| Crystal | Space group | System | Functional | Calculated direct gap Eg,dir [eV] | measured |
|---|---|---|---|---|---|
| SrMgSe2 | #166 | biaxially strained by +1% in the (0001) plane | PBEsol0 | 3.600 | - |
| CaFe2O4-type SrIn2O4 | - | - | DFT-PBEsol | 1.997 | band gap 3.67 eV (orthorhombic, powder, diffuse reflectance) |